First-principles data

With PBE, we obtain for a thin film exposing the (112̄0) face of SrGe₂ (thickness ≈ 8 Å, Na substituted for the outermost Sr) a mean density of states in a window of roughly ±0.2 eV centred on E_F of 0.215 states/eV per atom. With HSEsol, we obtain for the (0001) surface of ilmenite-type MgGeO3 (R-3) (4.6 Å film) an ionization potential of 6.28 eV. Calculations on a neutral Cu-on-Te antisite in Cu2InGaTe4 (I-4) (32-atom cell, from the pure elements) with PET-OMAD-S (machine-learned potential) yield a formation energy of 2.59 eV. With HSE06@PBE, we obtain for the (110) surface of HfSiO₄ (F4̄3m) (t_film = 11.7 Å) a calculated direct gap E_g,dir of 2.547 eV. Calculations on a (100) film of Lu2Pd2In (about 8 Å thick (on the ordered crystal's own axes)) with r²SCAN yield an E_vac − E_F of 3.39 eV. Calculations on the (001) surface of Mg2ZnO3 (C2/m) (17.0 Å film) with vdW-DF-C09 yield a calculated energy band gap of 2.19 eV. Calculations on a (001) film of W2Mo (about 14 Å thick, with Ru for the outermost W) with PBEsol yield an E_vac − E_F of 4.48 eV. Calculations on the (112̄0) surface of In₂PSb (P3m1) (t_film = 6.5 Å) with LDA yield an ionization potential of 5.21 eV. With PBEsol, we obtain for a neutral O vacancy (site 2 of 6) in MgZn2O3 (Cm) (36-atom cell, from the pure elements) (remark: doubtful: it includes the strain energy of another functional's geometry) a formation energy of 4.78 eV. Calculations on a neutral indium vacancy (VIn) in Al₃GaIn₂As₆ (C2/m) (36-atom supercell) with LDA yield a mean density of states in a window of roughly ±0.4 eV centred on E_F of 0.408 states/eV per atom. Calculations on the (100) surface of Ga₂Sc₃N₅ (C2/m) (t_film = 10.4 Å) with LDA yield an ionization potential of 4.97 eV. With HSE06@PBE, we obtain for ZnSe a calculated energy band gap of 2.40 eV. In experiments on it, the band gap is 2.69 eV (direct). Calculations on the neutral nitrogen self-interstitial (Nᵢ) in MoVN₂ (P6̄m2) (32-atom supercell, elemental reference states) with PBEsol yield a formation energy of 3.07 eV. Calculations on the (112̄0) surface of GaIn₃N₄ (R3m) (t_film = 3.4 Å) with HSE06 yield an ionization potential of 6.08 eV. With LDA, we obtain for RbGeBrI2 (Cm) a cell volume per atom of 35.8 Å3/atom. With LDA+U, we obtain for the (100) surface of TiSiO₄ (Cmmm) (t_film = 9.4 Å) an ionization potential of 7.85 eV. Calculations on nitrogen substituting for oxygen (NO) (next to 2 Sn) in SnZrBa₂O₆ (P4/mmm) (x_N = 16.7%) with HSE06 (remark: doubtful: the cells may be in different spin or electronic states, so their differences needn't come from the stated change) yield a calculated largest spacing between adjacent energy levels near the Fermi level of 2.625 eV and a calculated HOMO-LUMO energy gap ΔE_HL of 0.000 eV. As measured, undoped BaZr0.5Sn0.5O3 (alloy, Pm-3m) has a band gap of 4.2 eV (UV-vis diffuse reflectance at room temperature). With PBE, we obtain for the (100) surface of TaVO5 (Pmn21) (9.4 Å film) a surface formation energy of 0.55 J/m². Calculations on sulfur substituting for phosphorus (SP) in CuPt-ordered Ga₂PAs (x_S = 14.3%) with WC yield a calculated largest spacing between adjacent energy levels near the Fermi level of 0.614 eV and a calculated HOMO-LUMO energy gap ΔE_HL of 0.000 eV. When undoped Ga2PAs (alloy, F-43m) is measured, the band gap is 2.0 eV (300 K). Calculations on the (100) surface of CdAg₂ (Immm) (t_film = 9.1 Å) with PET-OMat-S (machine-learned potential) yield a surface formation energy of 0.77 J/m². With r²SCAN+rVV10, we obtain for tungsten substituting for niobium (WNb) (6-fold site) in Nb₃B₂ (P4/mbm) (1 of 18 replaced) (remark: doubtful: it includes the strain energy of another functional's geometry) an energy of substitution of 0.56 eV. Calculations on the (001) surface of Cs₂Te (Pnma) (t_film = 22.8 Å) with PBEsol yield a surface formation energy of 0.18 J/m². Calculations on the (111) surface of Si (15.7 Å thick hydrogen-passivated film) with HSEsol yield an E_vac − E_CBM of 3.68 eV. With AM05, we obtain for a neutral nickel vacancy (VNi) (16-fold site) in AuBe5-type Ni₅Zr (F4̄3m) (24-atom host supercell, Zr-rich regime) (remark: doubtful: it includes the strain energy of another functional's geometry) a formation energy of 1.29 eV. Calculations on neutral hydrogen at an interstitial site (Hᵢ) in GaN (biaxially strained by +2% in the (0001) plane, supercell of 36 atoms, gallium-rich) with PET-OMat-S (machine-learned potential) yield a formation energy of 1.45 eV. With HSE06, we obtain for the (11-20) surface of GaAl2Sb3 (P3m1) (8.7 Å film) a calculated energy band gap of 1.19 eV. Calculations on Zr₃HfO₈ (I4̄2m) with PBEsol yield a density of 7.305 g/cm^3, a length of lattice vector a of 5.056 Å, a unit-cell edge length c of 10.32 Å and an average distance from Zr to its 4 nearest neighbors of 2.066 Å. With r²SCAN, we obtain for cuprite-type Ag₂O a stiffness matrix element C11 of 83.69 GPa, a stiffness matrix element C12 of 82.34 GPa and a stiffness matrix element C44 of -0.89 GPa. Calculations on α-NaAlO2 (R-3m) with r²SCAN yield a calculated direct gap E_g,dir of 5.914 eV. With PBEsol, we obtain for InGa2AlO6 (Cm) an energy of mixing ΔE_mix (reference states: Ga₃AlO₆ and In₃AlO₆, both in space group Cm) of -9.462 meV/atom. With r²SCAN, we obtain for SnGe₃ (P6₃mc) a mean density of states in a window of roughly ±0.4 eV centred on E_F of 0.061 states/eV per atom. With MACE-MPA-0+D3(BJ) (machine-learned potential), we obtain for Nb₂TaNa₃O₉ (Amm2) a maximum zone-centre vibrational frequency of the computational cell of 922.7 1/cm.